Within HSE, plutonium ditelluride (space group P4/nmm, no. 129) is found to have a computed band gap Eg of 0.00 eV.
In the lab, In5P2As3 (alloy, F-43m) shows a band gap of 0.79 eV (film, 77 K, photoluminescence). In5P2As3 (space group C2) was studied in HSE, where its computed minimum direct band gap equals 0.740 eV and its reciprocal of the direction-averaged inverse hole effective mass equals 0.113 mₑ.
Within r²SCAN, the (10-10) surface plane of Cu6La2P3 (space group P-62m, no. 189) (12.4 Å thick layer) is found to have an E_vac − EF of 2.68 eV.
The (110) surface of Mg2TiAu3 (space group P4/mmm) (4.5 Å film) was studied in HSE, where its N(E) within ~0.2 eV of EF equals 0.351 states/eV per atom, its spin polarization around the Fermi energy equals -6.76 % and its largest single-site spin moment (m_max) equals 1.522 Bohr magnetons.
Bi2CaO6 (space group P-31m, no. 162) was studied in MACE-MPA-0 (machine-learned potential) (remark: without LO-TO splitting), where its highest-frequency Γ mode without LO–TO splitting equals 567 cm⁻¹.
The (001) surface plane of dicalcium silicate (space group C2/c, no. 15) (5.9 Å thick layer) was studied in r2SCAN+rVV10, where its IP equals 6.67 eV.
Within MACE-MPA-0 (machine-learned potential), PdRuTi4 (space group P4/mmm, no. 123) is found to have an atomic volume of 15.6 A^3/atom.
Sb replacing Mg (site 1 of 2) in magnesium pyrosulfate (space group P-1, no. 2) (doped with 25% antimony) was studied in r²SCAN, where its computed maximum bandgap in the neighbourhood of the Fermi energy equals 2.439 eV and its computed electronic gap between occupied and empty levels equals 1.686 eV.
CrRu2 (space group C2/m) was studied in GGA-PBEsol, where its atomic volume equals 12.7 A^3/atom.
A neutral Cd vacancy in Sr2CdO3 (space group Imm2) (30-atom cell, from the pure elements) was studied in HSE (remark: doubtful: it includes the strain energy of another functional's geometry), where its formation energy equals 4.46 eV.
Within HSE, the (10-10) surface plane of AuAg3Se2 (space group R32, no. 155) (8.4 Å thick layer) is found to have an electron affinity χ of 4.67 eV.
The (010) surface plane of MoSc5N6 (space group C2/m, no. 12) (14.0 Å thick layer) was studied in HSE12s (remark: doubtful: it includes the strain energy of another functional's geometry), where its γ_surf equals 2.64 J/m².
The (110) surface plane of CsCl-type IrYb (6.9 Å thick layer) was studied in r²SCAN, where its E_vac − EF equals 3.88 eV.
ZrHfGe2 (space group R-3m, no. 166) was studied in DFT-LDA, where its N(E) within ~0.4 eV of EF equals 0.281 states/eV per atom.
Within r²SCAN, the (10-10) surface of NiCu2Zn3 (space group P-3m1) (3.5 Å film) is found to have a ⟨dNN⟩ of 2.355 Å, a film thickness t from the outermost nuclear positions of 3.225 Å and a minimum distance between any two atoms of 2.268 Å.
Within HSE06+D3, a free-standing 2D crystal of NbSe2Cl2 (space group P-1, no. 2) (2-layer) is found to have a CBM effective mass of 3.08 mₑ.